With HISS, we obtain for KGaSe₂ (potassium gallium selenide) in I4/mcm an atomic volume of 26 A^3/atom.
With DFT-PBEsol, we obtain for CdZn₅Te₆ (cadmium zinc telluride) in Pmm2 an atomic volume of 29 A^3/atom.
Calculations on TeS in P63/mmc with SCAN+rVV10 yield an atomic volume of 22 A^3/atom.
Calculations on Fe2CuAl3 in P4/mmm with BEEF-vdW yield an atomic volume of 12 A^3/atom.
With DFT (r2SCAN), we obtain for LuSbTe in I4/mmm an atomic volume of 27 A^3/atom.
With DFT-PBEsol, we obtain for LiAgTe (lithium silver telluride) in Cmme an atomic volume of 26 A^3/atom.
With PET-OMat-S (machine-learned potential), we obtain for YPtAg in Cmcm an atomic volume of 21 A^3/atom.
With DFT (r2SCAN), we obtain for Cs₂K₂CdP₂ (cesium potassium cadmium phosphide) in R-3m an atomic volume of 41 A^3/atom.
Calculations on TiGe (titanium germanide) in Cmcm with HSEsol yield an atomic volume of 15 A^3/atom.
Calculations on CuAgGa2Br8 in C2 with DFT (r2SCAN) yield an atomic volume of 32 A^3/atom.
With DFT (LDA), we obtain for RbIF₂ in P6₃/mmc an atomic volume of 26 A^3/atom.
Calculations on LiLa₂TaO₆ (lithium lanthanum tantalum oxide) in P2₁/c with MACE-MPA-0 (machine-learned potential) yield an atomic volume of 13 A^3/atom.
With DFT (r2SCAN), we obtain for CsTlIn₂Cl₄ (cesium thallium indium chloride) in P2/m an atomic volume of 35 A^3/atom.
With N12, we obtain for YRh intermetallic in P2₁/m an atomic volume of 21 A^3/atom. Measurements on YRh (Pm-3m) find a volume of 19.77 Å³/atom (diffraction).
With SG4, we obtain for CoSn₂ intermetallic in I4/mcm an atomic volume of 18 A^3/atom. Experiment gives it a volume of 18.42 Å³/atom (diffraction).
With DFT (r2SCAN), we obtain for MgCdSn₂Bi₄ intermetallic in I-4 an atomic volume of 38 A^3/atom.
With DFT-PBEsol, we obtain for MgAu₂SiSe₄ in I-42m an atomic volume of 24 A^3/atom.
With PET-OMAD-S (machine-learned potential), we obtain for RbPSSe₂ in Immm an atomic volume of 29 A^3/atom.
With DFT (r2SCAN), we obtain for BaCuAs₂ (barium copper arsenide) in Cmcm an atomic volume of 23 A^3/atom.
Calculations on ScPdCuGe₂ (scandium palladium copper germanide) in I-4m2 ((001) biaxial strain, ε = -2.4%) with DFT-PBEsol yield an atomic volume of 16 A^3/atom.
Calculations on SrPdP (strontium palladium phosphide) in I4₁md (uniaxial strain ε = -0.5% along [100]) with hybrid DFT (HSE06) yield an atomic volume of 22 A^3/atom.
Calculations on Si4GeSn3 in P2 (+2.4% uniaxial strain along [001]) with r²SCAN+SOC yield an atomic volume of 26 A^3/atom.
Calculations on NbAu intermetallic in Cmme with mBEEF yield an atomic volume of 17 A^3/atom.
Calculations on YAlSi (yttrium aluminum silicide) in Cmcm with r²SCAN+D3(BJ) yield an atomic volume of 22 A^3/atom. In experiments on YAlSi (Cmcm), the volume is 19.57 Å³/atom (diffraction).
Calculations on Sn₃Si₆C in Imm2 with PET-OMat-S (machine-learned potential) yield an atomic volume of 22 A^3/atom.
Calculations on KLi₂F₃ (potassium lithium fluoride) in Immm with hybrid DFT (HSE06) yield an atomic volume of 12 A^3/atom.
Calculations on RhIrCu₄ intermetallic in P4/mmm with DFT (r2SCAN) yield an atomic volume of 12 A^3/atom.
Calculations on Mg₆Ga₃Si₂Ge in C2 ((001) biaxial strain, ε = -1.6%) with DFT (r2SCAN) yield an atomic volume of 19 A^3/atom.
Calculations on IrPt₂ intermetallic in I4/mmm with MS2 yield an atomic volume of 15 A^3/atom.
With PET-OMat-S (machine-learned potential), we obtain for NiCo₂SiGe in P-6m2 (3 GPa) an atomic volume of 12 A^3/atom.
With DFT-PBEsol, we obtain for HfIn₂Pt₂ intermetallic in C2/m an atomic volume of 20 A^3/atom.
Calculations on GePTe₃ in R-3 ((0001) biaxial strain, ε = +3%) with vdW-DF3-opt2 yield an atomic volume of 29 A^3/atom.